Simulation summary

r²SCAN gives a (0 1 0)-oriented Cu2MgSiSeS3 surface [Pmn2_1] a VBM depth below vacuum of 5.1 eV.
HSE predicts that ordered AgIn0.5Al0.5Te2 [I-4] has a theoretical smallest direct gap of 1.52 eV and a theoretical band gap with SOC of 1.30 eV.
revTPSS predicts that MnFeB [Fmmm] has an atomic volume of 9 Å3/atom.
Experimentally, Zn2SnO4 (Fd-3m) has a density of 6.393 g/cm³ (spinel, X-ray density). r²SCAN gives spinel Zn2SnO4 [Fd-3m] a calculated density of 6.46 g/cm3, an E_compound − E_competing phases of 116 meV atom⁻¹ and a cohesive energy of 4.13 eV/atom.
r²SCAN predicts that AlGe [P-1] has a calculated density of 3.91 g/cm3, an E_compound − E_competing phases of 51 meV atom⁻¹, a cohesive energy of 3.68 eV/atom and a DOS at EF of 0.02 per eV per atom.
HSE gives Mg2ZnP2 [P3m1] a theoretical band gap Eg of 1.6 eV.
PET-OMat corrected by r2SCAN+U, by classical dynamics predicts that Ca2FeAlO5 [Ima2] has an activation energy of oxygen self-diffusion with 2% vacancies on the oxygen sublattice from molecular dynamics with a DFT-corrected interatomic potential of 0.57 eV, a log10 of the O tracer diffusion coefficient (or its upper bound) at 1200 K with 2% O vacancies, from MD with a DFT-corrected potential of -6.99 cm²/s and a log O-ion conductivity (or upper bound) at 1200 K with 2% O vacancies of -1.25 log₁₀ of S/cm.
r²SCAN gives Ca3Sc4O9 [R3] a formation energy from the elements of -3.6 eV/atom.
r²SCAN gives K4SnO4 [P-1] a bulk modulus B of 39 GPa.
In the lab, AgAlSe2 (I-42d) shows a band gap of 2.55 eV, a band gap of 2.7 eV (powder, diffuse reflectance) and a density of 5.07 g/cm³ (chalcopyrite, X-ray). HSE predicts that chalcopyrite AgAlSe2 [I-42d] has a theoretical smallest direct gap of 2.30 eV, a theoretical band gap with SOC of 2.25 eV, a calculated density of 4.90 g/cm3 and an E_compound − E_competing phases of -75 meV atom⁻¹.
r²SCAN predicts that the (201) surface of Zr6Pb2O [P4/mnc] has an E_vac − EF of 3.6 eV.
r²SCAN predicts that a (1 1 0)-oriented Zr5Te4 surface [I4/m] has a ΔE_ads of undissociated N2 at the r²SCAN level of -0.57 eV.
r2SCAN+rVV10 gives SrInF5 [C2/c] an equilibrium crystal shape (ECS) elongation of 1.13, a degree of flatness of the equilibrium particle shape of 1.09, a Wulff area fraction of the main facet family of 21 %, an average surface energy γ_avg of the Wulff particle of 0.72 J/m2, a formation energy E_f of 5 nm NPs of -3.435 eV/atom and a degree of sphericity of the equilibrium crystal habit of 0.93.
r2SCAN+rVV10, without spin-orbit coupling, averaged at 300 K, over all directions predicts that BiGa2S4 [P4/nnc] has an avg. mh* of 2.26 mₑ.
HSEsol gives Mg8Cd8OTe3Se12 [C2] a formation energy from the elements of -1.0 eV/atom.
r²SCAN predicts that Zr4SiTe2 [Pnma] has a calculated density of 6.95 g/cm3, an E_compound − E_competing phases of 137 meV atom⁻¹, a cohesive energy of 5.39 eV/atom and a DOS at EF of 0.45 per eV per atom.
r2SCAN+U gives CuNbO3F [P-1] a magnetic moment of 0.0 μ_B/atom.
r2SCAN+rVV10 gives NbSi [Cmcm] an atomic volume of 15 Å3/atom.
r²SCAN gives a dilute O solute in TiMoN2 [Pmmn] a heat of solution of oxygen on the nitrogen sublattice of -2.35 eV, a ΔH_sol(O on N site) at saturation of 1.24 eV and a ΔV per O-for-N substitution of 0.9 Å3.
r²SCAN predicts that LaSi [Cmcm] has a mean energy for a set of vacant lattice sites of 1.72 eV.
r²SCAN predicts that LiLaAuGe2 [I-4m2] has a bulk modulus B of 82 GPa.
r²SCAN gives a (1 0 5)-oriented Fe4CoAl5 surface [P4/mmm] an E_vac − EF of 4.6 eV.
r²SCAN predicts that PtZn2Al [F-43m] has a formation energy from the elements of -0.4 eV/atom.
r2SCAN+U gives Ca3ZnFe12Ti16O48 [P1] an atomic volume of 10 Å3/atom.